Calculated properties

HSEsol predicts that EuIrGe3 (space group I4mm) has a formation energy from the elements of -0.66 eV per atom. r2SCAN gives Mg$_{7}$Si$_{4}$O$_{14}$(OH)$_{2}$ (space group C2) (remark: in the model cell's axes, which needn't be the real crystal's) an elastic stiffness c11 of 272 GPa, an elastic stiffness c12 of 68.7 GPa, an elastic stiffness c13 of 90.8 GPa, an elastic stiffness c33 of 297 GPa, an elastic stiffness c44 of 94.9 GPa and an elastic stiffness c66 of 89.8 GPa. RPA predicts that pseudobrookite-type magnesium dititanate (single point on the r2SCAN geometry) (remark: from hcp Ti) has a formation energy from the elements of -3.19 eV per atom. When it is measured, the formation enthalpy is -2508 kJ/mol (powder, 298 K, quoted from thermochemical tables). r2SCAN predicts that tetragonal WSi2 (space group I4/mmm) has a bulk modulus B$_{0}$ of 236 GPa. Measurements on it find a bulk modulus of 222 GPa. rev-vdW-DF2 gives tungsten tetraboride (space group P6$_{3}$/mmc) a cell volume per atom of 8.3 Å³/atom. r2SCAN0 gives cubic scandium oxide a lattice parameter a of 9.797 Å. In experiments on it, a = 9.844 Å (bixbyite). optB88-vdW predicts that wurtzite magnesium telluride has a cell volume per atom of 34.1 Å³/atom. Measurements on it find a volume of 33.00 Å³/atom (diffraction). LAK gives LiCAF (space group P-31c) a formation energy from the elements of -3.95 eV per atom. vdW-DF3-opt2 gives brannerite-type magnesium metavanadate a formation energy from the elements of -2.63 eV per atom. In the lab, MgV2O6 (C2/m) shows a formation enthalpy of -2200.5 kJ/mol (298 K). rVV10 gives K2Mn(SO4)2·2H2O (space group P-1) a formation energy from the elements of -1.54 eV per atom. Experiment gives K2Mn(SO4)2(H2O)2 (phase not stated) a formation enthalpy of -743.7 kcal/mol (298 K). revPBE+D3 predicts that helvite (Be$_{3}$Mn$_{4}$Si$_{3}$O$_{12}$S) (remark: D3 may have made this false) has a bulk modulus B$_{0}$ of 115 GPa. In experiments on it, the bulk modulus is 111 GPa (helvite, single crystal, single-crystal compression). r2SCAN+D3 gives CaCu5-type lanthanum pentanickel an elastic stiffness c33 of 293 GPa, an elastic stiffness c44 of 69.6 GPa and an elastic stiffness c66 of 53.7 GPa. Measurements on LaNi5 (P6/mmm) find a C33 of 230 GPa (hexagonal) and a C44 of 59.9 GPa (hexagonal). PBE gives tantalum(V) nitride (space group Cmcm) a unit-cell edge length b of 10.305 Å and a c lattice constant of 10.339 Å. In the lab, Ta3N5 (Cmcm) shows a = 3.886, b = 10.212, c = 10.262 Å (diffraction, on the paper's own axes). vdW-DF2 gives Nd$_{4}$InSbS$_{9}$ (space group P4$_{3}$2$_{1}$2) a lattice parameter a of 10.491 Å and a c lattice constant of 28.809 Å. Experiment gives it a = 10.072, c = 27.829 Å (293 K, diffraction). B3LYP predicts that cubic double perovskite strontium aluminum niobate has a calculated E$_{g}$^dir of 4.87 eV. PBE+D3, Reuss's bound, as under hydrostatic pressure predicts that PbBrF (space group P4/nmm) has a bulk modulus B$_{0}$ of 43 GPa. G0W0 from PBE predicts that foordite tin niobate (single point on the r2SCAN geometry) has a calculated bandgap energy of 3.07 eV. When it is measured, the band gap is 2.4 eV. revTPSS predicts that A15 V$_{3}$Ir (space group Pm-3n) has a formation energy from the elements of -0.49 eV per atom. r2SCANh gives Bi$_{4}$GeTe$_{7}$ (space group P-3m1) a cell volume per atom of 34.7 Å³/atom. revTPSS predicts that AlB2-type zirconium diboride (space group P6/mmm) has an elastic stiffness c33 of 455 GPa, an elastic stiffness c44 of 274 GPa and an elastic stiffness c66 of 266 GPa. Experimentally, it has a C33 of 436 GPa (single crystal, 300 K, rectangular parallelepiped resonance), a C44 of 247.5 GPa (single crystal, 300 K) and a C66 of 255.4 GPa (single crystal, 300 K, rectangular parallelepiped resonance). HSE06 gives Mg2Cu (space group Fddd) a cell volume per atom of 18.2 Å³/atom. In experiments on Mg2Cu (Fddd), the volume is 18.22 Å³/atom (diffraction). PBE predicts that C-type lutetium oxide has a lattice parameter a of 10.443 Å. Experimentally, it has a = 10.37 Å (cubic). BEEF-vdW predicts that potassium nonahydridorhenate (space group P-62m) has a lattice parameter a of 9.661 Å and a c lattice constant of 5.625 Å. As measured, K2ReH9 (P-62m) has a = 9.607, c = 5.508 Å (diffraction). rev-vdW-DF2 gives scheelite-type barium tungstate (space group I4$_{1}$/a) (remark: without LO-TO splitting) an ω$_{max}$(Γ) of 912 cm^-1. Experiment gives it a highest zone-centre phonon of 925 cm⁻¹ (spontaneous Raman). revPBE+D3 gives fluorite cadmium fluoride a v$_{L}$ of 4.59 km/s, a shear wave velocity of 2.11 km/s and a Debye temperature of 288 K. Experiment gives it a longitudinal speed of sound of 4.838 km/s (fluorite, 295 K, Hill average of single-crystal constants, ultrasonic pulse), a transverse speed of sound of 2.26 km/s (fluorite, 295 K, Hill average of single-crystal constants, ultrasonic pulse) and a Debye temperature of 317 K (CaF2 type, 298 K, diffraction, X-ray Debye-Waller factors). r2SCAN-L gives Ba$_{3}$Ta$_{2}$Se$_{9}$ (space group P2$_{1}$/c) a cell volume per atom of 29.2 Å³/atom. In experiments on Ba3Ta2Se9 (P21/c), the volume is 28.37 Å³/atom (273 K, diffraction). HSEsol predicts that B2 RhGa (space group Pm-3m) has a formation energy from the elements of -0.95 eV per atom. Experiment gives it a formation enthalpy of -146 kJ/mol (give or take 0.024, by direct synthesis calorimetry). LAK predicts that scheelite-type CaMoO4 (space group I41/a) has a lattice parameter a of 5.245 Å and a c lattice constant of 11.461 Å. In experiments on it, a = 5.24, c = 11.46 Å (H0_4). MS2 predicts that NaCl-type lanthanum monosulfide (remark: the same as without the splitting, since it is a metal in MS2) has a highest zone-center phonon frequency with LO-TO splitting of 262 cm^-1. rVV10 gives C14 TiCr$_{2}$ a lattice parameter a of 4.895 Å and a c lattice constant of 7.867 Å. In the lab, TiCr2 (P63/mmc) shows a = 4.932, c = 7.961 Å (MgZn2 type (C14), high-temperature phase). rev-vdW-DF2 gives Pd2HfGa (space group Fm-3m) a formation energy from the elements of -0.73 eV per atom. r2SCAN predicts that TiBr2 (space group P-3m1) has a formation energy from the elements of -1.38 eV per atom. In experiments on it, the formation enthalpy is -405.4 kJ/mol (trigonal, 298 K).